Compound; Symmetry; System; Functional; Result; observed
Y2ZnO4; I4/mmm; at 4 GPa; PBEsol; "lattice parameter a 3.864 Å; unit-cell edge length c 11.26 Å; mass per unit volume 6.068 g/cm³; average nearest-neighbor distance 2.104 Å; mean Zn-site bond distance (CN = 4) 1.932 Å"; -
La2TiO5; Pnma; -2% uniaxial strain along [100]; PBE; "lattice parameter a 10.84 Å; b-axis lattice constant 3.948 Å; unit-cell edge length c 11.65 Å; mass per unit volume 5.406 g/cm³; average nearest-neighbor distance 2.081 Å; shortest La nearest-neighbour distance 2.393 Å"; "La2TiO5 (Pnma): a = 11.009, b = 3.943, c = 11.406 Å (diffraction, on the paper's own axes); unstrained La2TiO5 (Pnma): density = 5500 kg/m³"
La2S2Te; I4/mmm; -; PBEsol; "lattice parameter a 4.533 Å; unit-cell edge length c 14.10 Å; mass per unit volume 5.383 g/cm³; average nearest-neighbor distance 2.951 Å; shortest S nearest-neighbour distance 2.749 Å; d_max from S to its first coordination shell 2.749 Å"; -
hafnium orthosilicate (HfSiO4); Cmmm, No. 65; (001) biaxial strain, ε = -3%; PBE; "lattice parameter a 6.180 Å; b-axis lattice constant 6.366 Å; unit-cell edge length c 3.036 Å; mass per unit volume 7.524 g/cm³; average nearest-neighbor distance 1.837 Å; shortest Hf nearest-neighbour distance 2.040 Å"; unstrained HfSiO4 (hafnon, zircon type, I41/amd): density = 7 g/cm³
SrC2N2S2; C2/c, No. 15; (001) biaxial strain, ε = -3%; r2SCAN; "lattice parameter a 9.718 Å; b-axis lattice constant 6.411 Å; unit-cell edge length c 8.289 Å; mass per unit volume 2.622 g/cm³; average nearest-neighbor distance 1.519 Å; shortest S nearest-neighbour distance 1.616 Å"; SrC2N2S2 (C2/c): a = 9.855, b = 6.629, c = 8.196 Å (diffraction, on the paper's own axes)
Si3CGe2; Imm2, No. 44; under uniaxial strain of +1% in the [010] direction; PBE; "lattice parameter a 3.639 Å; b-axis lattice constant 11.14 Å; unit-cell edge length c 5.187 Å; mass per unit volume 3.815 g/cm³; average nearest-neighbor distance 2.098 Å; shortest Ge nearest-neighbour distance 2.373 Å"; -
Sr11Gd3In3As12; R3, No. 146; -; PBE+U; "lattice parameter a 13.12 Å; unit-cell edge length c 16.86 Å"; -
TiMoN2; P-6m2; -; PBE; "lattice parameter a 2.866 Å; unit-cell edge length c 5.578 Å; mass per unit volume 7.190 g/cm³; average nearest-neighbor distance 2.154 Å; shortest Mo nearest-neighbour distance 2.144 Å; d_max from Mo to its first coordination shell 2.144 Å"; -
Al4ZrC4; P-3m1; -; PBE; "lattice parameter a 3.352 Å; unit-cell edge length c 22.09 Å; mass per unit volume 3.819 g/cm³; average nearest-neighbor distance 2.050 Å; shortest Al nearest-neighbour distance 1.930 Å; d_max from Al to its first coordination shell 2.207 Å"; a = 3.325, c = 21.972 Å (X-ray powder diffraction)
rock-salt indium(II) selenide; Fm-3m, No. 225; at p = 1 GPa; PBE; "lattice parameter a 5.881 Å; mass per unit volume 6.328 g/cm³; average nearest-neighbor distance 2.941 Å; mean Se-site bond distance (CN = 6) 2.941 Å"; InSe (phase not stated) at ambient pressure: density = 5.55 g/cm³
boron nitride (BN); Fmm2, No. 42; under uniaxial strain of -1% in the [001] direction; rev-vdW-DF2; "lattice parameter a 2.518 Å; b-axis lattice constant 6.543 Å; unit-cell edge length c 4.301 Å; mass per unit volume 2.326 g/cm³; average nearest-neighbor distance 1.438 Å; shortest N nearest-neighbour distance 1.438 Å"; unstrained BN (cubic (borazon), F-43m): density = 3.45 g/cm³ (single crystal)
W4SeTe7; P3m1; +2% biaxial strain in the (0001) plane; rev-vdW-DF2; "lattice parameter a 3.576 Å; unit-cell edge length c 27.71 Å; mass per unit volume 9.242 g/cm³; average nearest-neighbor distance 2.720 Å; shortest Te nearest-neighbour distance 2.743 Å; d_max from Te to its first coordination shell 2.752 Å"; -
AuCu3Sn4; Pmma; -2% biaxial strain in the (001) plane; r2SCAN; "lattice parameter a 5.130 Å; b-axis lattice constant 4.092 Å; unit-cell edge length c 14.89 Å; mass per unit volume 9.168 g/cm³; average nearest-neighbor distance 2.624 Å; shortest Au nearest-neighbour distance 2.565 Å"; -
TaIrSi; Pnma; -; PBEsol; "lattice parameter a 6.371 Å; b-axis lattice constant 3.780 Å; unit-cell edge length c 7.261 Å; mass per unit volume 15.24 g/cm³; average nearest-neighbor distance 2.477 Å"; a = 6.381, b = 3.787, c = 7.268 Å (diffraction, on the paper's own axes)
CuIn4GaS8; F-43m, No. 216; (111) biaxial strain, ε = +1%; PBE; "lattice parameter a 10.74 Å; mass per unit volume 4.546 g/cm³; average nearest-neighbor distance 2.442 Å; shortest Cu nearest-neighbour distance 2.346 Å; d_max from Cu to its first coordination shell 2.363 Å; ε_zz (z normal to the (111) plane) -0.707 %"; -
Mg6LuSc; P-6m2, No. 187; -; PBEsol; "lattice parameter a 6.469 Å; unit-cell edge length c 5.095 Å; mass per unit volume 3.289 g/cm³; average nearest-neighbor distance 3.157 Å"; -
IrCu3; Cmmm; at 4 GPa; r2SCAN; "lattice parameter a 2.669 Å; b-axis lattice constant 4.379 Å; unit-cell edge length c 8.492 Å; mass per unit volume 12.81 g/cm³; average nearest-neighbor distance 2.463 Å; shortest Ir nearest-neighbour distance 2.564 Å"; -
Fe13Co3; P4/mmm, No. 123; -; PBE; "lattice parameter a 5.703 Å; unit-cell edge length c 5.693 Å; mass per unit volume 8.097 g/cm³; average nearest-neighbor distance 2.465 Å; shortest Fe nearest-neighbour distance 2.462 Å; d_max from Fe to its first coordination shell 2.474 Å"; -
fcc cobalt metal; -; without spin polarization; PBEsol; "lattice parameter a 3.401 Å; mass per unit volume 9.948 g/cm³; average nearest-neighbor distance 2.405 Å"; "Co (fcc, Fm-3m): density = 8.8 g/cm³ (298 K); Co (β, fcc, Fm-3m): a = 3.552 Å (298 K)"
PtNi2GeSi2; Pmm2, No. 25; at p = 16 GPa; PBEsol; "lattice parameter a 3.110 Å; b-axis lattice constant 3.223 Å; unit-cell edge length c 14.32 Å; mass per unit volume 10.21 g/cm³; average nearest-neighbor distance 2.283 Å; shortest Si nearest-neighbour distance 2.211 Å"; -
Ge2Si3C3Sn2; R3m, No. 160; (0001) biaxial strain, ε = +1.6%; PBE; "lattice parameter a 3.685 Å; unit-cell edge length c 44.98 Å; mass per unit volume 4.736 g/cm³; average nearest-neighbor distance 2.118 Å; shortest Ge nearest-neighbour distance 2.334 Å; d_max from Ge to its first coordination shell 2.398 Å"; -
lead titanium oxide (PbTiO3); R3m, No. 160; under uniaxial strain of +2% in the [0001] direction; PBEsol; "lattice parameter a 5.544 Å; unit-cell edge length c 7.035 Å; mass per unit volume 8.063 g/cm³; average nearest-neighbor distance 1.989 Å; shortest O nearest-neighbour distance 1.862 Å; d_max from O to its first coordination shell 2.131 Å"; unstrained PbTiO3 (tetragonal, P4mm): density = 7.94 g/cm³ (calculated from crystal structure)
ScInGa2O6; R3, No. 146; (0001) biaxial strain, ε = -1.5%; PBE; "lattice parameter a 5.174 Å; unit-cell edge length c 14.40 Å; mass per unit volume 5.898 g/cm³; average nearest-neighbor distance 1.986 Å; shortest Sc nearest-neighbour distance 2.050 Å; d_max from Sc to its first coordination shell 2.218 Å"; -
lithium metaborate (LiBO2); P2_1/c, No. 14; under uniaxial strain of -1.5% in the [001] direction; PBEsol; "lattice parameter a 5.873 Å; b-axis lattice constant 4.371 Å; unit-cell edge length c 6.309 Å; mass per unit volume 2.264 g/cm³; average nearest-neighbor distance 1.498 Å; shortest O nearest-neighbour distance 1.332 Å"; "LiBO2 (monoclinic, infinite BO2 chains, P21/c): a = 5.853, b = 4.346 Å (single crystal, P2_1/c setting, single-crystal XRD, on the paper's own axes); unstrained LiBO2 (P21/c): density = 2.18 g/cm³"
aluminium arsenate (AlAsO4); I-4, No. 82; (001) biaxial strain, ε = -1.6%; PBEsol; "lattice parameter a 5.040 Å; unit-cell edge length c 7.652 Å; mass per unit volume 2.834 g/cm³; average nearest-neighbor distance 1.706 Å; shortest O nearest-neighbour distance 1.696 Å; d_max from O to its first coordination shell 1.756 Å"; unstrained AlAsO4 (P3121): density = 3.25 g/cm³
ordered PtGe0.5Si0.5; Pmn2_1, No. 31; (010) biaxial strain, ε = -0.5%; PBE; "lattice parameter a 3.634 Å; b-axis lattice constant 5.832 Å; unit-cell edge length c 6.062 Å; mass per unit volume 12.69 g/cm³; average nearest-neighbor distance 2.486 Å; shortest Ge nearest-neighbour distance 2.527 Å"; -
Al2PBr; R-3m, No. 166; at p = 1.5 GPa; PBE; "lattice parameter a 3.748 Å; unit-cell edge length c 19.86 Å; mass per unit volume 3.398 g/cm³; average nearest-neighbor distance 2.630 Å; shortest Al nearest-neighbour distance 2.521 Å; d_max from Al to its first coordination shell 2.521 Å"; -
NbSeTe; P3m1; -; PBE+D3(BJ); "lattice parameter a 3.517 Å; unit-cell edge length c 25.57 Å; mass per unit volume 7.262 g/cm³; average nearest-neighbor distance 2.671 Å"; -
TiTaC2; R3m; +2% biaxial strain in the (0001) plane; PBE; "lattice parameter a 3.454 Å; unit-cell edge length c 16.23 Å; mass per unit volume 7.513 g/cm³; average nearest-neighbor distance 2.067 Å; shortest Ti nearest-neighbour distance 2.084 Å; d_max from Ti to its first coordination shell 2.085 Å"; -
hexagonal close-packed lutecium; -; under uniaxial strain of -2.25% in the [0001] direction; PBE; "lattice parameter a 3.517 Å; unit-cell edge length c 5.345 Å; mass per unit volume 10.15 g/cm³; average nearest-neighbor distance 3.357 Å; shortest Lu nearest-neighbour distance 3.357 Å; d_max from Lu to its first coordination shell 3.517 Å"; "unstrained Lu (cph, P63/mmc): a = 3.5, c = 5.55 Å; unstrained Lu (hcp, P63/mmc): density = 9.84 g/cm³"
Ti3Co3Si2Ge; P-6; -; PBE; "lattice parameter a 6.089 Å; unit-cell edge length c 3.702 Å; mass per unit volume 6.276 g/cm³; average nearest-neighbor distance 2.420 Å; shortest Ti nearest-neighbour distance 2.566 Å; d_max from Ti to its first coordination shell 3.192 Å"; -
V3InO6; R3, No. 146; in the ferromagnetic phase; PBE; "lattice parameter a 6.058 Å; unit-cell edge length c 21.74 Å; mass per unit volume 2.621 g/cm³; average nearest-neighbor distance 1.770 Å"; -